Within DFT-PBEsol, trigonal Pb₂MgS₂Se [P3̄m1, #164] (biaxially strained by +1% in the (0001) plane) is found to have a cell parameter a of 4.074 Å, a lattice constant c of 10.00 Å, a ρ of 6.719 g/cm3, an average nearest-neighbor distance ⟨dNN⟩ of 2.840 Å, a minimum distance from Pb to its nearest neighbors of 2.958 Å and a distance from Pb to its farthest first-shell neighbor of 3.004 Å.

Within rev-vdW-DF2, orthorhombic Al₂PAs [Pmn2₁, #31] (remark: doubtful) is found to have an electron effective mass of 0.34 m_e.

Within PET-MAD-S 1.6 (machine-learned potential), monoclinic GeSi₇ [Pm, #6] is found to have a V/N of 20.5 Å3/atom.

Mn5Se8 [C2/m] was studied in TPSS, where its net magnetization equals 0.17 μB per atom.

rhombohedral PbCdSeTe [R3m, #160] (biaxially strained by +2.4% in the (101̄0) plane) was studied in DFT-PBE, where its V/N equals 30.0 Å3/atom.

orthorhombic TiZr₂NbN₄ [Cmmm, #65] (constrained to the HfZr₂NbN₄ lattice) was studied in DFT-PBEsol, where its density of states within about 0.2 eV of the Fermi energy equals 0.438 states/eV per atom.

Mg5ZnO6 [C2/m] (-1% biaxial strain in the (001) plane) was studied in rigid-ion Morse (force field), where its strain-induced change in total energy equals 2.092 meV per atom and its average in-plane stress (tensile positive) equals -3.606 GPa.

Measurements on Sc2O3 (Ia-3) at ambient pressure find a volume of 11.92 Å³/atom (diffraction). rhombohedral scandium(III) oxide (Sc₂O₃) [R3̄, #148] (under 4 GPa) was studied in DFT-PBEsol, where its V/N equals 11.8 Å3/atom.

Sc5InN6 [C2/m] was studied in SevenNet-l3i5 (machine-learned potential), where its V/N equals 11.8 Å3/atom.

Within GFN1-xTB (tight binding), monoclinic Ti₅CN₄ [C2/m, #12] is found to have a V/N of 9.3 Å3/atom.

Within DFT-PBEsol, cubic potassium trifluorostannate(II) (KSnF₃) [Pm3̄m, #221] (remark: doubtful) is found to have a lowest optical phonon frequency at Γ (imaginary shown as negative) of -191.9 cm-1, a relative permittivity εr (electronic contribution, averaged over directions) of 3.963 and an isotropically averaged refractive index n(λ → ∞) of 1.991.

WMo4 [I4/m] (+1% biaxial strain in the (100) plane) was studied in EAM (force field), where its strain-induced change in total energy equals 4.752 meV per atom and its average in-plane stress (tensile positive) equals 4.762 GPa.

Within DFT-PBEsol, LiCdAsO4 [I-4] (remark: doubtful) is found to have a harmonic average of the effective mass of holes over crystal directions of 3.941 m_e.

Within SevenNet-l3i5 (machine-learned potential), rhombohedral Sn₂SSe [R3̄m, #166] is found to have a V/N of 26.3 Å3/atom.

monoclinic CoZnO₂ [Cm, #8] was studied in DFT-PBEsol, where its minimum distance from O to its nearest neighbors equals 1.927 Å and its distance from O to its farthest first-shell neighbor equals 2.001 Å.

In experiments on LiGaSe2 (Pna21), the volume is 22.98 Å³/atom (diffraction). orthorhombic lithium selenogallate (LiGaSe₂) [Fdd2, #43] was studied in PET-OMat-S+D3(BJ) (machine-learned potential), where its V/N equals 22.8 Å3/atom.

In the lab, unstrained CuCl (F-43m) shows an electron mass of 0.43 m_e (experimental value from a literature table). β-cuprous chloride (uniaxially strained by +1.6% along [11̄00], zero transverse strain) was studied in GFN1-xTB (tight binding), where its electron effective mass equals 0.41 m_e.

Within MACE-MPA-0 (machine-learned potential), cubic Li₂NiIn [F4̄3m, #216] is found to have a lowest optical phonon frequency at Γ (imaginary shown as negative) of 140.9 cm-1.

ErTaP2Cl2 [R-3m] (at 6 GPa) was studied in HSE03, where its net magnetization equals 0.42 μB per atom.

hexagonal HfWN₂ [P6̄m2, #187] was studied in SevenNet-0 (machine-learned potential), where its V/N equals 10.6 Å3/atom.

In experiments on AlSb (F-43m), the electron mass is 0.3 m_e (mean value). aluminium antimonide (AlSb) was studied in DFT-PBEsol, where its electron effective mass equals 0.32 m_e.

Within DFT-r2SCAN, NaAg2VF6 [P21/c] is found to have a net magnetization of 0.20 μB per atom.

In experiments on MgSb2O6 (P42/mnm), the formation enthalpy is -1743 kJ/mol (bystromite (tetragonal), powder, 298.15 K, high-temperature oxide melt solution calorimetry). Within DFT-PBE, MgSb2O6 [P42/mnm] (remark: doubtful: it includes the strain energy of another functional's geometry) is found to have an E_f of -1.73 eV atom⁻¹.

Ag4FCl3 [P4/mmm] was studied in SevenNet-0 (machine-learned potential), where its lowest optical phonon frequency at Γ (imaginary shown as negative) equals -25.70 cm-1.